Computed values

tetragonal potassium cadmium oxide K<sub>2</sub>CdO<sub>2</sub> [I4/mmm, #139] by revTPSS -> theoretical E<sub>gap</sub> 1.88 eV
tetragonal indium aluminum arsenide In<sub>2</sub>Al<sub>5</sub>As<sub>7</sub> [I-4m2, #119] by DFT-PBEsol -> formation energy per atom -0.36 eV/atom
tetragonal Lu-Mg-Ti-Co compound LuMgTi<sub>4</sub>Co<sub>6</sub> [I4/mmm, #139] by PET-OMat-S (machine-learned potential) -> lowest optical phonon frequency at Γ (imaginary shown as negative) 87.95 cm⁻¹
Sc2RuNi [P4/mmm] by DFT (LDA) -> volume 15.0 Å3/atom
monoclinic ordered AgIn<sub>0.5</sub>Ga<sub>0.5</sub>SeTe [C2, #5], +2% biaxial strain in the (001) plane by DFT (r2SCAN) (remark: without LO-TO splitting) -> highest optical phonon frequency at Γ 211 cm⁻¹
Bi4O7 [P-1] by DFT (r2SCAN) -> volume 15.6 Å3/atom [measured: volume 15.47 Å³/atom (diffraction)]
cubic Ti-Rh compound Ti<sub>3</sub>Rh [Fm-3m, #225] by DFT (r2SCAN) (remark: not the ground state; doubtful: the cells may be in different spin or electronic states, so their differences needn't come from the stated change) -> magnetization M 0.72 μB/atom
Sc2ZnAl [P4/mmm], +1% biaxial strain in the (110) plane by DFT (r2SCAN) -> volume 19.2 Å3/atom
Cd2Zn3Se5 [I-4m2] by DFT-PBEsol (remark: doubtful) -> ε(0) 10.9
rhombohedral Cu<sub>4</sub>SiP [R-3m, #166] by r2SCAN+SOC -> formation energy per atom -0.03 eV/atom
monoclinic zirconium tungsten sulfide ZrWS<sub>4</sub> [P2/m, #10] by rVV10 -> lowest optical phonon frequency at Γ (imaginary shown as negative) 78.29 cm⁻¹
CaNiSn3 [I4mm] by MS-B86bl -> volume 23.9 Å3/atom
trigonal tantalum molybdenum nitride TaMo<sub>3</sub>N<sub>4</sub> [P-3m1, #164] by DFT-PBEsol (remark: without LO-TO splitting) -> highest optical phonon frequency at Γ 611 cm⁻¹
rhombohedral ordered Cd<sub>0.25</sub>Hg<sub>0.75</sub>S<sub>0.75</sub>Se<sub>0.25</sub> [R3m, #160] by GAM -> volume 28.9 Å3/atom
Sn3GeO4 [P1] by r2SCAN+rVV10 -> Sn–neighbour distance averaged over the 3 closest atoms 2.124 Å
orthorhombic strontium hafnium oxide SrHfO<sub>3</sub> [Cmcm, #63] by DFT-PBEsol (remark: without LO-TO splitting) -> highest optical phonon frequency at Γ 731 cm⁻¹
H5NBr2 [Imm2] by DD-PBE0 -> theoretical minimum direct energy gap 7.423 eV
tetragonal Cu<sub>4</sub>S<sub>3</sub>O [I-42m, #121], at 2.5 GPa by TPSS -> electronic DOS in a window of about ±0.2 eV centered on the Fermi energy 0.419 states/eV per atom
rhombohedral K-Be-Bi compound K<sub>4</sub>BeBi<sub>2</sub> [R-3m, #166] by DFT-PBEsol -> effective mass of electrons 0.20 m_0
tetragonal ordered Cd<sub>0.5</sub>Zn<sub>0.5</sub>Se [P-4m2, #115], -2% biaxial strain in the (001) plane by PBEsol on HSE06 bands with spin–orbit coupling -> direction-averaged μ<sub>e</sub> at 300 K 751.4 cm² V⁻¹ s⁻¹, electron mobility (strain-plane average, 300 K) 751.5 cm² V⁻¹ s⁻¹, electron mobility perpendicular to the strained plane at 300 K 751.1 cm² V⁻¹ s⁻¹, isotropically averaged hole mobility (T = 300 K) 89.01 cm² V⁻¹ s⁻¹, average hole mobility in the strained plane at 300 K 101.5 cm² V⁻¹ s⁻¹, out-of-plane hole mobility at 300 K (normal to the strain plane) 63.96 cm² V⁻¹ s⁻¹
tetragonal Zr-Nb-Au compound Zr<sub>2</sub>NbAu [P4/mmm, #123] by hybrid DFT (HSE06) -> electronic DOS in a window of about ±0.2 eV centered on the Fermi energy 0.841 states/eV per atom, Fermi velocity averaged over the Fermi surface 4.408 10⁵ m/s
TiRuCoP2 [I-4m2] by AM05 (remark: doubtful: it includes the strain energy of another functional's geometry) -> formation energy per atom -0.77 eV/atom
Zr3ZnAl2 [P4/mmm] by PET-MAD-S 1.6 (machine-learned potential) -> incompressibility 105 GPa
trigonal Au-Ag-Ga compound Au<sub>2</sub>AgGa<sub>2</sub> [P-3m1, #164] by DFT (r2SCAN) -> formation energy per atom -0.15 eV/atom
BaMg3S4 [P63/mmc] by DFT-PBEsol -> harmonic average of the effective mass of holes over crystal directions 0.436 m_0, polycrystalline shear modulus in the Voigt-Reuss-Hill approximation 39.12 GPa, VRH-averaged elastic modulus E 98.01 GPa, C<sub>11</sub> 110.0 GPa, C<sub>12</sub> 42.50 GPa
rhombohedral ordered Sc<sub>0.4</sub>In<sub>0.4</sub>Ga<sub>0.2</sub>N [R-3m, #166] by DFT-PBEsol -> incompressibility 200 GPa
orthorhombic Sc-Ru-In compound Sc<sub>2</sub>Ru<sub>3</sub>In [Cmmm, #65] by hybrid DFT (HSE06) -> electronic DOS in a window of about ±0.2 eV centered on the Fermi energy 0.560 states/eV per atom, polycrystalline shear modulus in the Voigt-Reuss-Hill approximation 78.05 GPa, VRH-averaged elastic modulus E 202.2 GPa, Poisson's ratio (Hill) 0.295, longitudinal sound speed in the polycrystalline material 5.564 km s⁻¹, transverse sound velocity v<sub>t</sub> of the polycrystalline aggregate 2.999 km s⁻¹
Cs2HgBr3Cl [Cm] by r2SCAN+SOC -> formation energy per atom -1.55 eV/atom
tetragonal In<sub>2</sub>BP<sub>3</sub> [I-4m2, #119] by PET-OMAD-S (machine-learned potential) -> volume 20.0 Å3/atom
orthorhombic rubidium silver fluoride Rb<sub>2</sub>AgF<sub>3</sub> [Immm, #71] by DFT (r2SCAN) -> ρ 4.790 g/cm^3, average nearest-neighbor distance 2.572 Å, a-axis length 3.789 Å, b-axis length 5.470 Å, unit cell dimension c 11.23 Å, average nearest-neighbor distance at the 6-coordinate Rb site 2.765 Å
orthorhombic BaLaNi<sub>2</sub>Ru<sub>2</sub>Ge<sub>4</sub> [C222, #21] by DFT (r2SCAN) -> volume 19.3 Å3/atom
tetragonal beryllium gallium aluminum selenide BeGaAlSe<sub>4</sub> [I-4, #82] by DFT (r2SCAN) -> lowest optical phonon frequency at Γ (imaginary shown as negative) 97.43 cm⁻¹, mean electronic dielectric constant ε<sub>∞</sub> 6.084, n<sub>∞</sub> (orientational average) 2.466, signed birefringence (n<sub>ε</sub> − n<sub>ω</sub>) -0.001